Experiment gives IrSn (P63/mmc) at ambient pressure a volume of 19.05 Å³/atom (diffraction). Calculations on NiAs-type IrSn (at 12 GPa) with HSE06 yield a V/N of 18.2 Å^3/atom.

With r²SCAN, we obtain for CaCoSn₂ (P4/nmm) (at 6 GPa) a mean density of states in a window of roughly ±0.2 eV centred on E_F of 0.630 states/eV per atom.

Calculations on ScFeGe (I4/mmm) (spins alternating (001) planes) with SOGGA11 (remark: doubtful: the cell isn't fully relaxed) yield a magnetic moment per atom of 0.00 μB/atom.

With PBEsol, we obtain for K₄F₃Br (Pmmm) a formation enthalpy of -2.44 eV per atom.

With r²SCAN-L, we obtain for Cr₃Si (Pm3̄n) (+3% biaxial strain in the (001) plane) a mean density of states in a window of roughly ±0.2 eV centred on E_F of 0.730 states/eV per atom, an E(ε) − E(0) of 32.79 meV/atom and a half-trace of the in-plane stress tensor (compression negative) of 14.76 GPa.

With HSE06+D3, we obtain for Sr₃Bi₂S₆ (R3̄m) (on the lattice of Sr3Bi2Se6) (remark: doubtful: a control may not isolate what it is meant to, or may not be quite as described) a calculated band gap of 2.08 eV.

Calculations on Mg₂PbSnTe₄ (P2/m) with PET-OMat-S (machine-learned potential) yield a formation enthalpy of -0.57 eV per atom.

With PBEsol, we obtain for Ag₂HgPbS₂Te₂ (C2) (+2% uniaxial strain along [010], other dimensions held) a mean density of states in a window of roughly ±0.2 eV centred on E_F of 0.274 states/eV per atom, an E(ε) − E(0) of 1.933 meV/atom and a uniaxial stress (+ tensile, − compressive) of 1.082 GPa.

With r²SCAN, we obtain for LaMnSiN (P4/nmm) (-3.6% uniaxial strain along [001]) (remark: doubtful) an orbital magnetic moment of the most magnetic element of 0.015 Bohr magnetons, an E(ε) − E(0) of 13.79 meV/atom and a uniaxial stress (+ tensile, − compressive) of -7.768 GPa.

Calculations on VRh (P4/mmm) with PET-OMat-S (machine-learned potential) yield an elastic constant C44 of 126.6 GPa, a Poisson's ratio (Voigt–Reuss–Hill average) of 0.307, a polycrystalline longitudinal elastic wave velocity v_l of 6.020 km/s, an aggregate shear-wave velocity V_S of 3.179 km/s and a Debye temperature derived from elastic moduli of 442.2 K.

Calculations on Ti₂Ta₅ (R3̄m) (on the lattice of Ti2Mo5) with r²SCAN yield an avg. NN distance r_NN of 2.704 Å and a Ta-site bond distance averaged over the first neighbor shell of 2.863 Å.

With HSE06, we obtain for Cr₃MnO₈ (Cm) a directional harmonic mean hole mass ⟨1/m_h*⟩⁻¹ of 0.640 m_0 and a largest local magnetic moment (spin contribution) of 2.743 Bohr magnetons.

With r²SCAN, we obtain for Ba₆Sr₅CaMg₄ (C2/m) (+2% biaxial strain in the (010) plane) a maximum first-shell bond length around magnesium of 4.334 Å and a lattice strain perpendicular to the (010) planes of -2.176 %.

With WC, we obtain for CdFeC₂O₆ (R3̄) (no spin) (remark: doubtful: it includes the strain energy of another functional's geometry) an energy difference E − E(FM start) of 845.0 meV per Fe atom.

With PBEsol+U, we obtain for Cu2MnZrS4 (Fmm2) (remark: doubtful) a directional harmonic mean hole mass ⟨1/m_h*⟩⁻¹ of 1.291 m_0.

As measured, Cu2O (Pn-3m) has a volume of 12.97 Å³/atom (diffraction). With r²SCAN+rVV10, we obtain for Cu₂O (Fd3̄m) a V/N of 24.2 Å^3/atom.

With PBEsol+SOC, we obtain for Mn₂TaNbO₈ (P2) a largest local magnetic moment (spin contribution) of 3.561 Bohr magnetons and a largest single-atom μ_orb (magnitude) of 0.010 Bohr magnetons.

Calculations on Hf₂Co₃Ni₄ (C2/m) (-2.4% biaxial strain in the (010) plane) with SevenNet-l3i5 (machine-learned potential) yield a V/N of 12.5 Å^3/atom.

With optB88-vdW, we obtain for SnSiO4 (Cc) a calculated band gap of 3.27 eV.

With HSE06, we obtain for NaLiVF6 (P312) a largest local magnetic moment (spin contribution) of 1.030 Bohr magnetons.

Calculations on HMnOF (Cmc2₁) with r²SCAN yield a ρ_calc of 3.379 g/cm^3, an avg. NN distance r_NN of 1.440 Å, a lattice parameter a of 3.287 Å, a b-axis length of 5.697 Å, a length of lattice vector c of 9.549 Å and a mean distance d_avg of the 6 nearest atoms from the F site of 2.317 Å.

With r²SCAN, we obtain for ScTa₂Ga₄ (I4/mmm) a V/N of 17.1 Å^3/atom.

With PBEsol, we obtain for K₂ZrBr₅Cl (I4mm) (remark: doubtful) an electron band mass of 1.21 m_0.

Calculations on SrLa₂Pd₉ (R3̄m) (at 8 GPa) with r²SCAN yield a mean density of states in a window of roughly ±0.4 eV centred on E_F of 0.487 states/eV per atom.